Computed values

compound & space group & theory & volume [Å³/atom] & experimental value \\
\hline
BiMnThN & P4/nmm, No. 129 & r²SCAN+rVV10 & 21.8 & - \\
ThMnFe & Imma & DFT-r2SCAN & 18.4 & - \\
Rb2AgNbS4 & Fddd & DFT-r2SCAN & 30.2 & volume 29.60 Å³/atom (diffraction) \\
Ga3Cs & I-4m2, No. 119 & DFT-r2SCAN & 26.0 & volume 26.96 Å³/atom (diffraction) \\
AlIrSc & P-62m, No. 189 & DFT-r2SCAN & 17.1 & - \\
Co4KO8 & I4/m, No. 87 & DFT-r2SCAN & 9.7 & - \\
MnNiNaO4 & P21/m, No. 11 & r²SCAN+rVV10 & 11.0 & - \\
Tl4RbF5 & I4/m, No. 87 & r²SCAN+rVV10 & 21.2 & - \\
RhSc3Si3 & C2/m, No. 12 & DFT-r2SCAN & 17.4 & - \\
TbB2H2 & P-3m1, No. 164 & DFT-PBE & 8.3 & - \\
ZrHfO & P3m1, No. 156 & DFT-r2SCAN & 15.6 & - \\
CdRbAs & P63/mmc, No. 194 & DFT-r2SCAN & 32.3 & - \\
NiCo4Zr3B2 & P4/mbm, No. 127 & DFT-r2SCAN & 12.6 & - \\
MnPSe4 & I-4, No. 82 & DFT-r2SCAN & 26.5 & - \\
SrGa2Se4 (strontium selenogallate) & P4/nbm, No. 125 & DFT-PBE & 27.7 & - \\
Np3Zr3Ru4Pb2 & P4/mmm & DFT-PBE & 21.0 & - \\
ordered Mg0.25Cd0.75S & Pmn21, No. 31 & DFT-r2SCAN & 24.7 & - \\
EuSrSe2 & I41/amd, No. 141 & DFT-r2SCAN & 29.9 & - \\
ZnAl4TcS8 & R-3m & r²SCAN+rVV10 & 17.8 & - \\
AlCsSbCl7 & P3m1, No. 156 & DFT-PBE & 38.3 & - \\
ZnLiCsS2 & P4222, No. 93 & r²SCAN+rVV10 & 23.1 & - \\
Al8Fe4Mn & I4/mmm, No. 139 & DFT-r2SCAN & 13.9 & - \\
NbCuS3 & Pnma, No. 62 & r²SCAN+rVV10 & 19.5 & - \\
LuCs3I6 & C2, No. 5 & r²SCAN+rVV10 & 56.4 & - \\